Computed values

When orthorhombic In$_3$Se$_2$ (Fdd2, no. 43) is calculated with r2SCAN-L, the calculated E$_{gap}$ is 0.00 eV.

When a two-dimensional structure of rhombohedral BrHSZr (R3m, no. 160) (2L) is calculated with HSE06+D3(BJ), the calculated E$_{gap}$ is 1.43 eV.

In experiments on BLaS3 (Pna21), the band gap is 3.18 eV. When monoclinic BLaS$_3$ (P2$_1$/m, no. 11) is calculated with HISS, the calculated E$_{gap}$ is 2.67 eV.

We ran HISS on orthorhombic MoPtRuW (Pmmm, no. 47) and found that its calculated E$_{gap}$ is 0.00 eV.

We ran MGGAC on the (110) facet of orthorhombic NRhZr$_3$ (Cmcm, no. 63) (d$_{slab}$ = 9.4 Å) and found that its calculated E$_{gap}$ is 0.00 eV.

When a two-dimensional structure of hexagonal Br$_2$FY (P6$_3$/mmc, no. 194) (3L) is calculated with LDA, the calculated E$_{gap}$ is 3.74 eV.

When the (11$\bar{2}$0) facet of rhombohedral ordered Hg$_{0.4}$Zn$_{0.6}$Se$_{0.2}$Te$_{0.8}$ (R3m, no. 160) (d$_{slab}$ = 8.7 Å) is calculated with GGA-PBEsol, the calculated E$_{gap}$ is 1.09 eV.

In experiments on bulk InNTi2 (Cr2AlC type, P63/mmc), the band gap is 0 eV (a metal, no gap). We ran r2SCAN+SOC on the (11$\bar{2}$0) facet of rhombohedral InNTi$_2$ (R3m, no. 160) (d$_{slab}$ = 4.6 Å) and found that its calculated E$_{gap}$ is 0.00 eV.

We ran HSE06 on BaCdOS (P63mc) and found that its calculated E$_{gap}$ is 3.13 eV.

We ran HSE06 on ZrIrAs (P-62m) and found that its calculated E$_{gap}$ is 0.00 eV.

When the (11$\bar{2}$0) facet of hexagonal BCaSi (P$\bar{6}$m2, no. 187) (d$_{slab}$ = 10.6 Å) is calculated with HISS, the calculated E$_{gap}$ is 0.00 eV.

We ran GGA-PBEsol on tetragonal ordered Ta$_{0.8}$Nb$_{0.2}$Ir (P4/mmm, no. 123) and found that its calculated E$_{gap}$ is 0.00 eV.

We ran SG4 on the (100) surface of tetragonal cesium mercury tin telluride (Cs2HgSnTe4) (No. 121) (slab thickness = 4.5 Å) and found that its calculated E$_{gap}$ is 1.50 eV.

When the (10-10) surface of Hf6VAs2 (P-62m) (6.4 Å film) is calculated with HSE06, the calculated E$_{gap}$ is 0.00 eV.

When Al2SiSe (I-42d) is calculated with HSE06, the calculated E$_{gap}$ is 1.80 eV.

We ran HISS on tetragonal Pd$_2$PtTi (P4/mmm, no. 123) and found that its calculated E$_{gap}$ is 0.00 eV.

We ran HSE06 on monoclinic Al$_2$Ga$_3$NP$_4$ (C2, no. 5) and found that its calculated E$_{gap}$ is 2.26 eV.

When the (010) facet of monoclinic AsGaIn$_2$P$_2$ (Cm, no. 8) (d$_{slab}$ = 6.1 Å) is calculated with HSE03, the calculated E$_{gap}$ is 0.97 eV.

When the (110) facet of cubic F$_6$GeK$_2$ (Fm$\bar{3}$m, no. 225) (d$_{slab}$ = 11.6 Å) is calculated with r2SCAN+D3(BJ), the calculated E$_{gap}$ is 7.28 eV.

When NiO (rocksalt (cubic), Fm-3m) is measured, the band gap is 4.3 eV. We ran HSE06 on NiO (P42/mmc) (remark: doubtful) and found that its calculated E$_{gap}$ is 2.33 eV.

We ran r2SCAN+SOC on the (11-20) surface of BaRh2Zn (R-3m) (11.1 Å film) and found that its calculated E$_{gap}$ is 0.00 eV.

We ran SG4 on the (10$\bar{1}$0) facet of rhombohedral AlAu$_4$MgZn$_2$ (R$\bar{3}$m, no. 166) (d$_{slab}$ = 6.5 Å) and found that its calculated E$_{gap}$ is 0.00 eV.

We ran HSE06 on 1T-SiTe$_2$ and found that its calculated E$_{gap}$ is 0.00 eV.

When a (001) film of Co2Pt (about 11 Å thick, with Fe for the outermost Co) is calculated with mBEEF, the calculated E$_{gap}$ is 0.00 eV.

When monoclinic Al$_4$Fe$_3$ (C2/m, no. 12) is calculated with HSE03, the calculated E$_{gap}$ is 0.00 eV.

When the (11$\bar{2}$0) facet of hexagonal C$_2$PSeTi$_4$ (P$\bar{6}$m2, no. 187) (d$_{slab}$ = 8.0 Å) is calculated with r²SCAN, the calculated E$_{gap}$ is 0.00 eV.

When the (110) facet of tetragonal Co$_5$CuTi$_4$ (P4/mmm, no. 123) (d$_{slab}$ = 8.4 Å) is calculated with HSE06, the calculated E$_{gap}$ is 0.00 eV.

We ran HSE06 on the (110) facet of tetragonal PdSc$_2$Zr (P4/mmm, no. 123) (d$_{slab}$ = 9.3 Å) and found that its calculated E$_{gap}$ is 0.00 eV.

We ran HSE06 on the (110) facet of tetragonal HfP$_2$Sc (I4$_1$/amd, no. 141) (d$_{slab}$ = 3.7 Å) and found that its calculated E$_{gap}$ is 0.00 eV.

In experiments on In0.5Ga0.5P (phase not stated), the band gap is 1.8 eV. We ran vdW-DF3-opt2 on rhombohedral ordered In$_{0.5}$Ga$_{0.5}$P (R$\bar{3}$m, no. 166) and found that its calculated E$_{gap}$ is 0.00 eV.

When the (11-20) surface of LaIrZn (P-6m2) (10.8 Å film) is calculated with HSE06, the calculated E$_{gap}$ is 0.00 eV.

When orthorhombic Cr$_3$Ge$_2$Mn$_5$Si$_2$W$_4$ (Fmm2, no. 42) is calculated with HSE06, the calculated E$_{gap}$ is 0.00 eV.